First-principles data

Within SevenNet-0 (machine-learned potential), Ti2ZrCN2 in I4/mmm (-4.5% biaxial strain in the (110) plane, other dimensions held) is found to have a strain energy Es of 109.3 meV per atom and a mean in-plane stress (negative in compression) of -39.31 GPa.
Within PBE0, PbGeTe2 in R3m is found to have a computed E_gap of 1.33 eV.
Na3AlF6 in Fm-3m, No. 225 was studied in WC, where its computed E_gap equals 6.21 eV.
Within r2SCAN+rVV10, Ir2Cu in I4/mcm, No. 140 (remark: doubtful: it includes the strain energy of another functional's geometry) is found to have an E_form of 0.41 eV atom⁻¹.
Within vdW-DF-C09, HfVS4 in P-6m2 (spins alternating (10-10) planes) is found to have a total magnetic moment per atom of 0.00 μB/atom.
Within CHGNet 0.3.0 (machine-learned potential), tetragonal AgGaS2 is found to have a volume of 22.0 Å^3/atom. Experiment gives AgGaS2 (I-42d) a volume of 21.30 Å³/atom (diffraction).
Within PBE, D03 Fe3Ga in Fm-3m is found to have an electronic density of states near the Fermi level (within about 0.2 eV) of 1.072 states/eV per atom, a mean carrier speed at the Fermi energy of 2.575 10⁵ m/s, a spin polarisation in the vicinity of the Fermi level of -56.57 % and a maximum site-projected spin moment of 2.457 μ_B. Experiment gives it an ordered moment of 1.7 μB (for Fe).
cassiterite (SnO2) (+1.6% biaxial strain in the (001) plane) was studied in LDA (remark: without LO-TO splitting), where its ω_max(Γ) equals 721 cm-1. In the lab, unstrained SnO2 (rutile, P42/mnm) shows a highest zone-centre phonon of 779.2 cm⁻¹ (powder, Raman).
LaYO3 in P3m1, No. 156 (+2.25% biaxial strain in the (10-10) plane, other dimensions held) was studied in WC, where its strain energy Es equals 12.24 meV per atom and its mean in-plane stress (negative in compression) equals 5.603 GPa.
An isolated sheet of MoW3Se8 (+2% biaxial strain in its plane) was studied in PBE, where its valence band maximum below the vacuum level equals 5.26 eV.
Sn3GeO4 in Cm, No. 8 (at 3 GPa) was studied in rev-vdW-DF2, where its computed smallest valence-to-conduction band gap at the same k-point equals 1.635 eV.
Within PBE, V3Co4NiSi4 in Pm, No. 6 (-2.4% biaxial strain in the (001) plane) is found to have a first-shell V bond distance (max.) of 3.075 Å and an out-of-plane strain normal to (001) of 2.272 %.